{"compound": "monoclinic LiSbS₂", "space_group": "C2/m", "method": "r²SCAN+rVV10", "volume [Å³/atom]": 22.0}
{"compound": "trigonal BaAlO(BO₃)", "space_group": "P3", "method": "PBEsol", "volume [Å³/atom]": 13.8}
{"compound": "hexagonal MgAu₂Ga", "space_group": "P6₃/mmc", "method": "r2SCAN", "volume [Å³/atom]": 18.1, "experimental value": "volume 17.91 Å³/atom (297 K, diffraction)"}
{"compound": "orthorhombic caesium peroxide (Cs₂O₂)", "space_group": "Immm", "method": "G0W0@r²SCAN (with r²SCAN's spin-orbit coupling added)", "calculated least direct gap by G0W0 with spin-orbit coupling [eV]": 3.98, "calculated excess of the least direct gap over the band gap by G0W0 with spin-orbit coupling [eV]": 0.05}
{"compound": "ThO", "space_group": "Fm-3m", "method": "r2SCAN", "net moment [μB/atom]": 0.00}
{"compound": "CaAu4Cd2", "space_group": "I4/mmm", "method": "r2SCAN", "net moment [μB/atom]": 0.00}
{"compound": "cubic BaNiSb₃", "space_group": "Pm-3m", "method": "r²SCAN+rVV10", "width of the hyperbolic range of photon energy [eV]": 0.00, "chroma C*": 10, "lightness L*": 81, "redness a*": 3, "yellowness b*": 9, "least plasma energy over polarisations [eV]": 5.43}
{"compound": "tetragonal KAuSe₂", "space_group": "P4/mbm", "method": "r²SCAN+rVV10", "energy of formation [eV/atom]": -0.68}
{"compound": "BaP2O6", "space_group": "P212121", "method": "at 0 K, r²SCAN", "largest clamped Pockels coefficient r [pm/V]": 0.13, "largest clamped n³r over the permittivity along the field [pm/V]": 0.09, "clamped n³r in the best direction [pm/V]": 0.6}
{"compound": "CsNbB2O6", "space_group": "Pmn21", "method": "r²SCAN+rVV10", "remark": "without LO-TO splitting", "top optical phonon [cm-1]": 1520}
{"compound": "hexagonal BaTiSi₃O₉", "space_group": "P6₃", "method": "r2SCAN", "energy of formation [eV/atom]": -3.17}
{"compound": "rhombohedral YSn₄Sb₅", "space_group": "R-3m", "method": "r2SCAN", "volume [Å³/atom]": 29.4}
{"compound": "SrPd3In2", "space_group": "P6mm", "method": "phonons alone in r²SCAN, at 300 K", "mean free path of electrons at 300 K in r2SCAN [nm]": 22.1}
{"compound": "NaBiSb2Te2", "space_group": "P3m1", "method": "r2SCAN", "density [g/cm³]": 6.35, "energy above competing phases [meV/atom]": 67, "cohesive energy [eV/atom]": 2.53, "states at Fermi level [per eV per atom]": 0.07}
{"compound": "trigonal Sr₂LaN₂", "space_group": "P-3m1", "method": "PBEsol, harmonic", "lowest optical phonon at Γ (negative if imaginary) by PBEsol [cm⁻¹]": -50, "highest phonon at Γ without the LO shift by PBEsol [cm⁻¹]": 446, "lowest phonon among the waves that double the cell (negative if imaginary) by PBEsol [cm⁻¹]": -50, "most imaginary phonon (negative, or 0 if there is none) by PBEsol [cm⁻¹]": -50, "top of the phonon spectrum by PBEsol [cm⁻¹]": 447}
{"compound": "tetragonal Ba₃O₂(O₂)", "space_group": "I4/mmm", "method": "r²SCAN, averaged at 300 K", "mean hole mass [mₑ]": 1.06}